Calculated properties

The (10-10) surface plane of PbCdSSe [No. 186] (thickness t = 10.7 Å) was studied in PBE, where its electron affinity equals 3.9 eV.
Within AM05, the (11-20) surface plane of MgCdSe2 [No. 156] (thickness t = 6.5 Å) is found to have an electron affinity of 3.6 eV.
The (100) surface of GeSiO4 [Cmmm] (9.2 Å film) was studied in r2SCAN, where its electron affinity equals 4.7 eV.
The (110) surface plane of InN (indium(III) nitride) [No. 216] (thickness t = 10.6 Å) was studied in PBE, where its electron affinity equals 4.7 eV. As measured, InN (P63mc) has an electron affinity of 5.8 eV (approximate).
Within PBE, the (11-20) surface of Cd2SSe [R-3m] (4.0 Å film) is found to have an electron affinity of 4.3 eV.
Within HSE06@PBE, the (110) surface of Pb2SSe [P4/mmm] (9.0 Å film) is found to have an electron affinity of 3.5 eV.
Within HSE06@PBE, the (110) surface plane of sphalerite (zinc(II) sulfide) (thickness t = 17.1 Å) is found to have an electron affinity of 3.3 eV. Experimentally, the (110) surface of ZnS (F-43m) has an electron affinity of 3.8 eV ((110) face, photoemission ionisation energy minus band gap).
The (11-20) surface of Ga3P2As [P3m1] (3.9 Å film) was studied in PBEsol, where its electron affinity equals 3.8 eV.